Calculated properties

We ran HSE06 on Au incorporated on the Zn sublattice (site 1 of 4) in HgS2Te3Zn4 (Cm, #8) (1 in 12) and found that its calculated widest gap in the density of states around EF is 0.911 eV and its calculated occupied-unoccupied gap is 0.000 eV. When BaCuPS4 (I-4, #82) is calculated with PBEsol, the calculated widest gap in the density of states around EF is 1.958 eV and the calculated occupied-unoccupied gap is 1.958 eV. We ran HSE06 on Na incorporated on the Li sublattice in K2LiSb (Cmcm, #63) (1 in 8) and found that its calculated widest gap in the density of states around EF is 1.170 eV and its calculated occupied-unoccupied gap is 1.170 eV. When BClN2Zr (I-4m2, #119) is calculated with HSE06, the calculated widest gap in the density of states around EF is 3.778 eV and the calculated occupied-unoccupied gap is 3.778 eV. As measured, AgCNS (C2/c) has a band gap of 3.4 eV (powder, nanostructure, diffuse reflectance). We ran PBEsol+D3(BJ) on Se substituting for S in AgCNS (Pnnm) (25% Se) and found that its calculated widest gap in the density of states around EF is 1.949 eV and its calculated occupied-unoccupied gap is 1.949 eV. When Cd incorporated on the Cu sublattice in AlCu2Se4Tl (I-42m, #121) (1 in 8) is calculated with HSE06, the calculated widest gap in the density of states around EF is 0.724 eV and the calculated occupied-unoccupied gap is 0.000 eV. When a neutral vacancy on the Zn sublattice in N2TiZn (I-42d, #122) (40-atom cell) is calculated with HSE06, the calculated widest gap in the density of states around EF is 1.974 eV, the calculated occupied-unoccupied gap is 0.000 eV, the total magnetization of the cell is 2 μ_B and the maximum local spin moment is 0.341 μ_B. When undoped Na2O13Ti6 (C2/m) is measured, the band gap is 3.5 eV (powder). We ran OFR2 on Ta incorporated on the Ti sublattice (site 2 of 3) in Na2O13Ti6 (P-1, #2) (1 in 12) and found that its calculated widest gap in the density of states around EF is 3.156 eV and its calculated occupied-unoccupied gap is 0.000 eV. When Cl6CrNa3 (P-31c, #163) is calculated with PBEsol, the calculated widest gap in the density of states around EF is 1.886 eV and the calculated occupied-unoccupied gap is 1.886 eV. We ran DD-r²SCANH on Pd incorporated on the Al sublattice in Al2O4Zn spinel (Fd-3m, #227) (1 in 8) and found that its calculated widest gap in the density of states around EF is 3.410 eV, its calculated occupied-unoccupied gap is 3.410 eV, its total magnetization of the cell is 1 μ_B and its maximum local spin moment is 0.636 μ_B. We ran r2SCAN on a neutral vacancy on the Pd sublattice in MnO6Pd2 (P-31m, #162) (27-atom cell) and found that its calculated widest gap in the density of states around EF is 0.309 eV and its calculated occupied-unoccupied gap is 0.000 eV. When Bi incorporated on the Hg sublattice (next to 2 Se and 2 Te) in Cd2Hg2Se3Te (P1, #1) (1 in 8) is calculated with r²SCAN+D3(BJ), the calculated widest gap in the density of states around EF is 0.578 eV and the calculated occupied-unoccupied gap is 0.000 eV. Measurements on GaAs0.75Sb0.25 (alloy, F-43m) find a band gap of 1.08 eV (film, 300 K, photoemission). We ran HSE06 on Te incorporated on the Sb sublattice (site 2 of 2) in As3Ga4Sb (Cm, #8) (1 in 6) and found that its calculated widest gap in the density of states around EF is 0.238 eV and its calculated occupied-unoccupied gap is 0.000 eV. When Cl incorporated on the Se sublattice (site 3 of 3) in a sheet of SSe3Zr2 (1 in 18) is calculated with HSE06 (remark: doubtful: the k-mesh, or the interpolation on it, may be too coarse), the calculated widest gap in the density of states around EF is 1.298 eV. When Pb incorporated on the Na sublattice in Br4InK2Na (P2/m, #10) (1 in 4) is calculated with mBEEF, the calculated widest gap in the density of states around EF is 2.073 eV and the calculated occupied-unoccupied gap is 0.926 eV. We ran r2SCAN on Cd5S6Zn (R3, #146) and found that its calculated widest gap in the density of states around EF is 1.725 eV and its calculated occupied-unoccupied gap is 1.725 eV. We ran HSE06 on C incorporated on the N sublattice (site 2 of 2) in Ga3N2P (P31m, #157) (1 in 12) and found that its calculated widest gap in the density of states around EF is 0.588 eV and its calculated occupied-unoccupied gap is 0.000 eV. When a neutral interstitial H atom in Ca4GeSe5 (I4, #79) (30-atom cell) is calculated with r2SCAN, the calculated widest gap in the density of states around EF is 0.947 eV and the calculated occupied-unoccupied gap is 0.000 eV. We ran r²SCAN+SOC on Cr incorporated on the vanadium sublattice in CaO6V2 (C2/m, #12) (25% Cr) and found that its calculated widest gap in the density of states around EF is 1.262 eV and its calculated occupied-unoccupied gap is 1.183 eV. When Au substituting for W in SrWO4 (C2/c) (1 in 4) is calculated with GW (G₀W₀@r²SCAN), the calculated widest gap in the density of states around EF is 1.723 eV and the calculated occupied-unoccupied gap is 1.661 eV. When CsAuTe2Se (C2/c) is calculated with OFR2, the calculated widest gap in the density of states around EF is 0.828 eV and the calculated occupied-unoccupied gap is 0.828 eV. When Lu incorporated on the La sublattice (site 4 of 4) in Ba3La4O9 (R3, #146) (1 in 8) is calculated with r2SCAN, the calculated widest gap in the density of states around EF is 3.321 eV and the calculated occupied-unoccupied gap is 3.321 eV. When vanadium incorporated on the Te sublattice in MnO8Sc2Te (Cmmm, #65) (1 in 4) is calculated with HSE06, the calculated widest gap in the density of states around EF is 1.626 eV and the maximum local spin moment is 2.998 μ_B. When BaV3O8 (P21/m) is calculated with HSE06 (remark: doubtful), the calculated widest gap in the density of states around EF is 2.984 eV. Measurements on undoped BaO3Ti (perovskite, P4mm) find a band gap of 3.22 eV. When Bi incorporated on the Ti sublattice (site 1 of 2) in h-BaO3Ti (1 in 6) is calculated with HISS (remark: doubtful), the calculated widest gap in the density of states around EF is 1.252 eV. We ran PBEsol on Si incorporated on the P sublattice in BaMnP2S8 (P-3, #147) (1 in 6) (remark: doubtful: the moment doesn't fit the electron count, so bands are partly filled on this k-mesh) and found that its calculated widest gap in the density of states around EF is 0.398 eV and its calculated occupied-unoccupied gap is 0.000 eV. When Ge incorporated on the Ni sublattice (site 2 of 2) in Ni2O6SbSc (R3, #146) (1 in 8) is calculated with PBEsol, the calculated widest gap in the density of states around EF is 0.482 eV and the calculated occupied-unoccupied gap is 0.482 eV. We ran r2SCAN on In substituting for Tl (site 1 of 2) in KNaTl2Br4 (P2/m) (1 in 8) and found that its calculated widest gap in the density of states around EF is 3.257 eV and its calculated occupied-unoccupied gap is 3.257 eV. We ran PBEsol on S incorporated on the F sublattice (2-fold site) in F5LiTl4 (I4/m, #87) (1 in 15) and found that its calculated widest gap in the density of states around EF is 1.535 eV and its calculated occupied-unoccupied gap is 0.000 eV. In experiments on O4TaY (C2/c), the band gap is 5.0 eV (transmittance). We ran PBEsol+SOC on M-type O4TaY and found that its calculated widest gap in the density of states around EF is 4.031 eV and its calculated occupied-unoccupied gap is 4.031 eV. When Cl incorporated on the S sublattice in AgBiBr2S (Cmcm, #63) (1 in 6) is calculated with HSE06+D3(BJ), the calculated widest gap in the density of states around EF is 0.927 eV and the calculated occupied-unoccupied gap is 0.000 eV. When Ge3SeTe2 (P3m1) is calculated with vdW-DF-C09, the calculated widest gap in the density of states around EF is 0.532 eV and the calculated occupied-unoccupied gap is 0.532 eV.